1. Sr$_4$As$_2$ClBr (#10), ε$_{biax}$ = -1% in the (100) plane: PET-MAD-S 1.6 (machine-learned potential) cell volume per atom 31.8 Å³/atom
2. 2H-silver aluminium oxide, +1% [0001] uniaxial strain: DFT-PBEsol cell volume per atom 11.0 Å³/atom; vs experimental value: unstrained AgAlO2 (P63/mmc): volume 11.09 Å³/atom (diffraction)